{"compound": "monoclinic YScC", "space_group": "#10", "method": "AM05", "atomic volume [Å3/atom]": 19.9}
{"compound": "trigonal V2Ru", "space_group": "#164", "method": "PET-OMat-S (machine-learned potential)", "atomic volume [Å3/atom]": 13.4}
{"compound": "BaCu2Se2", "space_group": "P-3m1", "method": "SevenNet-0 (machine-learned potential)", "atomic volume [Å3/atom]": 23.3, "experiment": "BaCu2Se2 (Pnma): volume 21.75 Å³/atom (diffraction)"}
{"compound": "V2Cu2C", "space_group": "R-3m", "method": "HSE", "atomic volume [Å3/atom]": 11.6}
{"compound": "monoclinic PbSn2Te2Se", "space_group": "#5", "method": "HSE", "theoretical VBM–CBM gap [eV]": 0.43}
{"compound": "orthorhombic Sr2IrPtIn4", "space_group": "#38", "system": "keeping the Sr2CoIrIn4 lattice", "method": "LDA", "mean density of states in a window of roughly ±0.2 eV centred on EF [states/eV per atom]": 0.500}
{"compound": "Sc2HfIr3", "space_group": "P2/m", "method": "GGA-PBEsol", "mean density of states in a window of roughly ±0.4 eV centred on EF [states/eV per atom]": 0.417}
{"compound": "monoclinic Ag2CdSiSe3Te", "space_group": "#8", "system": "(100)-plane biaxial strain: +3%", "method": "HSE", "unit-cell parameter a [angstrom]": 8.454, "unit cell dimension b [angstrom]": 8.594, "c lattice constant [angstrom]": 7.653, "theoretical density [g/cm3]": 5.294, "avg. NN distance rNN [angstrom]": 2.480, "shortest bond length from Ag to its first coordination sphere [angstrom]": 2.701}
{"compound": "triclinic Al3Ga5Si4O20", "space_group": "#1", "method": "SevenNet-0 (machine-learned potential)", "atomic volume [Å3/atom]": 11.8}
{"compound": "cubic Ag7Pt", "space_group": "#225", "method": "r²SCAN", "electron-phonon coupling constant λ": 0.094, "mean free path le of conduction electrons at room temperature [nm]": 57.42}
{"compound": "tetragonal BaIrRhC2", "space_group": "#119", "system": "keeping the BaIrRhB2 lattice", "method": "r2SCAN-L", "mean density of states in a window of roughly ±0.2 eV centred on EF [states/eV per atom]": 0.302}
{"compound": "tetragonal ordered ZnS0.5Se0.5", "space_group": "#115", "method": "SG4", "energy per atom referenced to the P3m1 structure [meV per atom]": -4.44}